{"compound": "L11 CoPt", "measured": "CoPt (P4/mmm): volume 13.34 Å³/atom (diffraction)", "method": "CHGNet 0.3.0 (machine-learned potential)", "volume [Å³ per atom]": 13.6}
{"compound": "HfTiC", "space_group": "Cmmm", "method": "PBE", "volume [Å³ per atom]": 14.8}